Calculated properties

formula; symmetry; case; method; remark; result; experiment
Al₂Sc₃N₅(100) surface; C2/m, no. 12; 13.2 Å film; PBEsol; -; electron affinity (EA) 3.2 eV; -
MoW₂Si₆(001) surface; C222, no. 21; 6.6 Å film; PBEsol; -; "average nearest-neighbour interatomic distance 2.522 angstrom; z_max − z_min of the slab's atomic positions 4.516 angstrom; minimum nearest-neighbour distance 2.440 angstrom"; -
CrMoSi₂; P2₁, no. 4; -; r²SCAN; -; minimum nearest-neighbour distance 2.319 angstrom; -
InAlSc₃N₅; Cm, no. 8; -; PBEsol; -; atomic volume 11 A^3/atom; -
InGaSeTe; R3m; sheet, 1 layer; PBE+D3(BJ); doubtful; electron affinity (EA) 4.4 eV; -
Mo₂Nb(10-10) surface; P-3m1, no. 164; 3.9 Å film; WC; -; mean density of states in a window of roughly ±0.2 eV centred on EF 1.224 states/eV per atom; -
YScSi2O7; C2; Al substituting for Si, 1 in 6; vdW-DF-cx; doubtful: it includes the strain energy of another functional's geometry; substitution energy 2.3 eV; -
Sn₂Si₃C₅; Cm, no. 8; neutral Vac_{Sn} defect (site 1 of 2), 30-atom cell, from the pure elements; PBE; -; formation energy E_f 4.9 eV; -
LiH₂N; C2, no. 5; neutral Vac_{Li} defect (4-fold site), 32-atom cell; r²SCAN; -; "calculated max. energy gap near EF 3.459 eV; calculated occupied-unoccupied gap 0.000 eV"; -
NbSiC2; P-4m2; N substituting for C, 1 in 16; PBEsol; -; "a-axis lattice constant 3.165 angstrom; unit-cell parameter c 4.829 angstrom; mean dopant-site bond length (CN = 4) 1.985 angstrom; volumetric strain based on volume per atom -1.078 %"; -
IrSbTe(100) surface; Pca2₁, no. 29; 12.8 Å film; PBEsol; -; calculated smallest direct gap 0.363 eV; -
TaZnNa₂O₄; P-6m2, no. 187; -; TPSS; doubtful; mean density of states in a window of roughly ±0.4 eV centred on EF 0.119 states/eV per atom; -
AlIn3Sb4; P-43m; -; r²SCAN; -; InSb–AlSb mixing energy (F-43m endmembers as reference) 5.958 meV/atom; -
4H-SnS₂; -; 2D form, 1 layer; HSE06@PBE; -; ionization energy 7.3 eV; SnS2 (P-3m1): ionisation energy = 6.44 eV (single crystal, 300 K, slight surface contamination, possible band bending, XPS)
ZnF2; Pbcn; neutral F vacancy, 24-atom cell, F-rich; SevenNet-0+D3(BJ) (machine-learned potential); -; formation energy E_f 4.4 eV; -
CuCdSe₂; R3m, no. 160; -; MACE-MPA-0 (machine-learned potential); -; atomic volume 25 A^3/atom; -
Li4NH; I41/a; (001) surface, 12.3 Å film; PBE0@PBE; -; calculated E_gap 2.6 eV; -
Fe2SSe; P4mm; sheet, 1 layer; PBE; doubtful; mean density of states in a window of roughly ±0.2 eV centred on EF 0.618 states/eV per atom; -
o-SiP; -; -; LAK; -; calculated E_gap 1.7 eV; band gap = 1.71 eV
AuLa(010) surface; Cmcm, no. 63; 17.0 Å film; revPBE; -; work function Φ 1.7 eV; -
AlGaNAs; P3m1, no. 156; neutral As_{Ga} defect (4-fold site), 32-atom cell, from the pure elements; PET-OMat-S (machine-learned potential); -; formation energy E_f 1.2 eV; -
BiGaZr₂; Amm2, no. 38; -; PET-OMAD-S (machine-learned potential); -; formation energy -0.4 eV atom⁻¹; -
NiPtRu₂; P4mm, no. 99; -; r²SCAN; -; "mean density of states in a window of roughly ±0.2 eV centred on EF 1.204 states/eV per atom; Fermi velocity averaged over the Fermi surface 3.850 10⁵ m/s"; -
Mo3TaS6Se2; P3m1; neutral Mo vacancy (site 3 of 3), 36-atom cell, from the pure elements; PBE+D3(BJ); -; formation energy E_f 6.8 eV; -
Al₃PAs₂; Imm2, no. 44; -; r²SCAN; -; "a-axis lattice constant 3.964 angstrom; lattice constant b 11.90 angstrom; unit-cell parameter c 5.604 angstrom"; -
Sn₃H; -; 2D form, with Br for the outermost H; HSE06+D3(BJ); -; calculated E_gap 0.0 eV; -
Ga₂In₄Se₅S; Cm, no. 8; 2D form, 2 layers; HSE06@PBE; -; calculated E_gap 1.8 eV; -
Pa₃Sb₄; I-43d, no. 220; neutral Paᵢ defect, 28-atom cell; r²SCAN; -; mean density of states in a window of roughly ±0.4 eV centred on EF 1.895 states/eV per atom; -
Mo₂WSi₆; C222, no. 21; -; SevenNet-0 (machine-learned potential); -; atomic volume 14 A^3/atom; -
InGaAlAs3; Imm2; -; PBEsol; -; calculated smallest direct gap 0.450 eV; -
HfZrSn2S8; Pm; -; r²SCAN+D3(BJ)-ATM; -; formation energy -1.2 eV atom⁻¹; -
HfZrO₄(010) surface; Pmmn, no. 59; 3.5 Å film; LDA; -; surface formation energy 1.2 J m⁻²; -